| formula | symmetry | system | functional | remark | V/N [Å³ per atom] | observed |
|---|---|---|---|---|---|---|
| Zr2Pb3O7 | I4/mmm | - | DFT (PBE) | - | 16 | - |
| HgPt3O6 | Cmmm | - | r2SCAN meta-GGA | - | 12 | - |
| BiSnAu10 | C2 | +1.6% [100] uniaxial strain | MACE-MPA-0 (machine-learned potential) | - | 20 | - |
| ordered Ge0.375Si0.625 | Pmm2 | - | SevenNet-0 (machine-learned potential) | - | 22 | - |
| ordered HgSe0.2Te0.8 | Cm | - | PET-OMat-S+D3(BJ) (machine-learned potential) | - | 34 | - |
| MnFe3Pd2Co2 | P4mm | - | DFT (PBE) | - | 13 | - |
| CeCs3F6 | Fm-3m | - | SevenNet-l3i5+D3(BJ) (machine-learned potential) | - | 26 | volume = 24.48 Å³/atom (diffraction) |
| AgAuMg2 | Fm-3m | - | PET-OMAD-S (machine-learned potential) | - | 17 | - |
| EuPbTi2O6 | P4/mmm | - | MACE-MPA-0 (machine-learned potential) | - | 12 | - |
| AlB3N4 | Imm2 | at a pressure of 1 GPa | PET-OMat-S+D3(BJ) (machine-learned potential) | - | 10 | - |
| NbTiN2 | P4/mmm | -1% [100] uniaxial strain | rVV10 | - | 10 | - |
| AuP2Cl | Cmcm | at 1.5 GPa | PET-OMAD-S (machine-learned potential) | doubtful: it relaxed to a cell whose proportions differ from the given one's by over 8% | 20 | - |
| SnTi3C2Ge2 | P3m1 | - | PET-OMAD-S (machine-learned potential) | - | 17 | - |
| AuNaO | Cmme | - | MACE-MPA-0 (machine-learned potential) | - | 19 | - |
| 1T-RhTe2 | - | - | MACE-MPA-0 (machine-learned potential) | - | 25 | RhTe2 (Pa-3): volume = 22.27 Å³/atom (diffraction) |
| MoTi2CN2 | P-3m1 | +1.6% [1-100] uniaxial strain | MACE-MPA-0 (machine-learned potential) | - | 10 | - |
| Mn2CoNi | P2/m | -2.4% biaxial strain in the (001) plane | DFT (PBEsol) | - | 10 | - |
| Zn5CoO6 | P3m1 | - | DFT (PBE) | - | 12 | - |
| PbHfSr2O6 | P4/mmm | at a pressure of 6 GPa | DFT (PBEsol) | - | 14 | - |
| Ti2HfN3 | Immm | - | SevenNet-0 (machine-learned potential) | - | 10 | - |
| AgNaSe | P4/nmm | +0.75% (001) biaxial strain | MACE-MPA-0 (machine-learned potential) | - | 22 | - |
| ordered W0.25Mo0.75Se2 | P-6m2 | - | rev-vdW-DF2 | - | 21 | - |
| CoCsCl3 | P6_3/mmc | spin-restricted | DFT (PBE) | - | 27 | CoCsCl3 (P63/mmc): volume = 27.09 Å³/atom (diffraction) |
| BeCd2SSe2 | Imm2 | - | PET-OMat-S (machine-learned potential) | - | 24 | - |